First-principles data

In the lab, Fe (bc cubic, Im-3m) shows a density of 7.86 g/cm³ (293 K). Calculations on hcp Fe [P6$_{3}$/mmc] with r2SCAN yield a density of 9.395 g/cm³, a mean distance to the nearest neighbour of 2.381 Å, a lattice constant a of 2.435 Å, a lattice constant c of 3.844 Å and a mean distance from the Fe site to its 12 nearest neighbours of 2.408 Å. Calculations on TiCu4Al3 [I4/mmm] with r2SCAN yield a density of 6.006 g/cm³, a mean distance to the nearest neighbour of 2.545 Å, a lattice constant a of 4.034 Å, a lattice constant c of 13.01 Å and a mean distance from the Cu site to its 14 nearest neighbours of 2.761 Å. Calculations on orthorhombic Ta$_{4}$Nb$_{4}$CoRu [Cmmm] with r2SCAN yield a density of 12.40 g/cm³, a mean distance to the nearest neighbour of 2.764 Å, a lattice constant a of 4.556 Å, a lattice constant b of 16.21 Å, a lattice constant c of 4.554 Å and a mean distance from Ru to its 8 nearest neighbours of 2.746 Å. As measured, KNbO3 (distorted perovskite, Amm2) has a density of 4.62 g/cm³. Calculations on rhombohedral KNbO$_{3}$ with r2SCAN yield a density of 4.594 g/cm³, a mean distance to the nearest neighbour of 2.065 Å, a lattice constant a of 5.680 Å, a lattice constant c of 6.985 Å and a mean distance from K to its 6 nearest neighbours of 2.801 Å. With r2SCAN, we obtain for monoclinic La$_{4}$YSi$_{2}$O$_{12}$ [Cm] a density of 5.612 g/cm³, a mean distance to the nearest neighbour of 2.052 Å, a lattice constant a of 12.60 Å, a lattice constant b of 5.755 Å, a lattice constant c of 7.650 Å and a β of the conventional cell of 107.8 °. With r2SCAN+D3(BJ), we obtain for HfPt2S2Se4 [Cm] a density of 7.998 g/cm³, a mean distance to the nearest neighbour of 2.482 Å, a lattice constant a of 18.40 Å, a lattice constant b of 3.670 Å, a lattice constant c of 5.833 Å and a β of the conventional cell of 91.09 °. With HSE06, we obtain for orthorhombic BaCa$_{2}$S$_{3}$ [Immm] a density of 3.147 g/cm³, a mean distance to the nearest neighbour of 2.831 Å, a lattice constant a of 4.189 Å, a lattice constant b of 5.533 Å, a lattice constant c of 14.28 Å and a mean distance from the Ca site to its 5 nearest neighbours of 2.757 Å. Experiment gives PrAlO3 (R-3c) a = 5.35, c = 13.047 Å (diffraction). Calculations on PrAlO3 [R-3c] with PBEsol yield a density of 6.841 g/cm³, a mean distance to the nearest neighbour of 1.991 Å, a lattice constant a of 5.304 Å, a lattice constant c of 12.90 Å and a mean distance from Al to its 6 nearest neighbours of 1.888 Å. Calculations on GaAl5P6 [Pmm2] with r2SCAN yield a density of 2.642 g/cm³, a mean distance to the nearest neighbour of 2.368 Å, a lattice constant a of 3.869 Å, a lattice constant b of 11.61 Å, a lattice constant c of 5.464 Å and a mean distance from the P site to its 4 nearest neighbours of 2.368 Å. Calculations on CdZn5O6 [P31m] with r2SCAN yield a density of 5.948 g/cm³, a mean distance to the nearest neighbour of 1.983 Å, a lattice constant a of 5.712 Å, a lattice constant c of 5.288 Å and a mean distance from the Cd site to its 4 nearest neighbours of 2.190 Å. Calculations on rhombohedral La$_{4}$Mg$_{3}$Ga [R$\bar{3}$m] with r2SCAN yield a density of 4.820 g/cm³, a mean distance to the nearest neighbour of 3.310 Å, a lattice constant a of 5.535 Å, a lattice constant c of 27.20 Å and a mean distance from the Mg site to its 8 nearest neighbours of 3.424 Å. Experiment gives unstrained PbSe (clausthalite, Fm-3m) a density of 8.28 g/cm³ (calculated from cell, X-ray). With PBEsol, we obtain for rocksalt PbSe ((110) biaxial strain, ε = +1.2%) a density of 8.238 g/cm³, a mean distance to the nearest neighbour of 3.057 Å, a shortest distance from Se to its first shell of neighbours of 3.057 Å, a longest distance from Se to its first shell of neighbours of 3.088 Å and a strain normal to the (110) plane of -0.877 %. Calculations on orthorhombic Zr$_{4}$Ag$_{3}$AuZn$_{4}$ [Imm2] with r2SCAN yield a density of 8.973 g/cm³, a mean distance to the nearest neighbour of 2.728 Å, a lattice constant a of 4.581 Å, a lattice constant b of 11.68 Å, a lattice constant c of 7.937 Å and a mean distance from Ag to its 11 nearest neighbours of 2.902 Å. Calculations on trigonal Cd$_{5}$SnS$_{4}$Te$_{2}$ [P3m1] with r2SCAN yield a density of 4.934 g/cm³, a mean distance to the nearest neighbour of 2.639 Å, a lattice constant a of 4.352 Å, a lattice constant c of 21.84 Å and a mean distance from the Sn site to its 4 nearest neighbours of 2.809 Å. Calculations on rhombohedral Na$_{4}$CaSb$_{2}$ [R$\bar{3}$m] with r2SCAN yield a density of 3.129 g/cm³, a mean distance to the nearest neighbour of 3.122 Å, a lattice constant a of 5.203 Å, a lattice constant c of 25.51 Å and a mean distance from the Na site to its first shell of neighbours of 3.349 Å. Experiment gives MgGeN2 (Pna21) a density of 4.41 g/cm³ (X-ray density, X-ray powder diffraction). With r2SCAN, we obtain for MgGeN2 [I-42d] a density of 4.426 g/cm³, a mean distance to the nearest neighbour of 1.922 Å, a lattice constant a of 4.681 Å, a lattice constant c of 8.559 Å and a mean distance from the N site to its 4 nearest neighbours of 1.976 Å. Calculations on tetragonal Sc$_{2}$TiGa [P4/mmm] with r2SCAN yield a density of 4.362 g/cm³, a mean distance to the nearest neighbour of 2.938 Å, a lattice constant a of 3.200 Å, a lattice constant c of 7.712 Å and a mean distance from the Ti site to its 12 nearest neighbours of 3.098 Å. With r2SCAN, we obtain for monoclinic Cu$_{2}$MnSiS$_{3}$Te [Cm] (remark: not the ground state) a density of 4.442 g/cm³, a mean distance to the nearest neighbour of 2.271 Å, a lattice constant a of 7.839 Å, a lattice constant b of 7.789 Å, a lattice constant c of 6.516 Å and a β of the conventional cell of 125.4 °. With r2SCAN, we obtain for monoclinic ordered Mo$_{0.5}$W$_{2.5}$Pt [C2/m] a density of 18.56 g/cm³, a mean distance to the nearest neighbour of 2.687 Å, a lattice constant a of 5.398 Å, a lattice constant b of 8.374 Å, a lattice constant c of 5.609 Å and a β of the conventional cell of 97.26 °. Calculations on Y6ZnHg3In2 [I4mm] with r2SCAN yield a density of 7.792 g/cm³, a mean distance to the nearest neighbour of 3.185 Å, a lattice constant a of 5.172 Å, a lattice constant c of 22.79 Å, a mean distance from Zn to its 14 nearest neighbours of 3.380 Å and a mean distance from Hg to its 14 nearest neighbours of 3.404 Å. With r2SCAN, we obtain for monoclinic SrSnSb$_{2}$O$_{8}$ [C2/m] a density of 5.250 g/cm³, a mean distance to the nearest neighbour of 1.941 Å, a lattice constant b of 5.934 Å, a lattice constant c of 7.595 Å and a mean distance from the Sb site to its 4 nearest neighbours of 1.882 Å. With HSE06, we obtain for FeLa2TiO6 [P21/c] a density of 6.379 g/cm³, a mean distance to the nearest neighbour of 2.057 Å, a lattice constant a of 5.580 Å, a lattice constant b of 5.721 Å, a lattice constant c of 9.541 Å and a β of the conventional cell of 125.3 °. When unstrained PdAl (rhombohedral, R-3) is measured, the density is 7.75 g/cm³ (298 K, X-ray density, X-ray diffraction). Calculations on PdAl [P213] (+1% biaxial strain in the (001) plane) with r2SCAN yield a density of 7.610 g/cm³, a mean distance to the nearest neighbour of 2.564 Å, a shortest distance from Al to its first shell of neighbours of 2.564 Å, a longest distance from Al to its first shell of neighbours of 2.674 Å and a strain normal to the (001) plane of -0.839 %. With HSE06, we obtain for tetragonal ordered Cd$_{0.8}$Hg$_{0.2}$Se$_{0.2}$Te$_{0.8}$ [I$\bar{4}$m2] a density of 6.055 g/cm³, a mean distance to the nearest neighbour of 2.793 Å, a lattice constant a of 4.587 Å, a lattice constant c of 32.31 Å and a mean distance from the Hg site to its 4 nearest neighbours of 2.834 Å.